DFT results

MgCrO4 (Cmcm) by PET-OMat-S (machine-learned potential) -> volume per atom 13 Å^3/atom; vs observed: volume = 11.78 Å³/atom (diffraction)
ordered Si₀.₅Sn₀.₅ (Pmma), -1.5% biaxial strain parallel to (001) by PBE (remark: doubtful) -> DOS within ~0.2 eV of EF 0.091 states/eV per atom
SrTi₂ZrO₆ (P4/mmm) by PBE -> unit-cell edge length a 3.909 Å, unit cell dimension c 7.727 Å, density ρ 5.212 g/cm3, average distance from each atom to its closest neighbor 2.083 Å, shortest Sr–neighbor distance in the first coordination shell 2.764 Å, maximum distance from Sr to its first-shell neighbors 2.895 Å
ordered Hf₀.₅Zr₀.₅NiSn (R3m), +3% biaxial strain parallel to (11-20) by PBE -> computed bandgap energy 0.2 eV
WMo3S8 (Pmm2), +0.8% biaxial strain in the (001) plane by PET-OMat-S+D3(BJ) (machine-learned potential) -> strain energy per atom 0.966 meV/atom, mean biaxial stress (tension positive) 1.069 GPa
BaTiO3 (Pm-3m), on the lattice of SrTiO3 by PBEsol -> frequency of the lowest Γ-point optical mode (negative values denote imaginary frequencies) 98.74 1/cm, mean electronic dielectric constant ε∞ 6.689, mean long-wavelength refractive index 2.586, birefringence n∥ − n⊥ relative to the optic axis 0.000; vs observed: unstrained BaTiO3 (P4mm): electronic permittivity = 5.8 (from n squared); unstrained BaTiO3 (cubic perovskite, Pm-3m): refractive index = 2.4 (single crystal); unstrained BaTiO3 (tetragonal, P4mm): size of the birefringence = 0.055 (single crystal, 298 K, negative, n_c - n_a = -0.055)
MgHgS2 (R3m) by PBEsol -> computed bandgap energy 0.7 eV
V4In2O9 (C2/m) by r2SCAN -> maximum site-projected spin moment 1.130 Bohr magnetons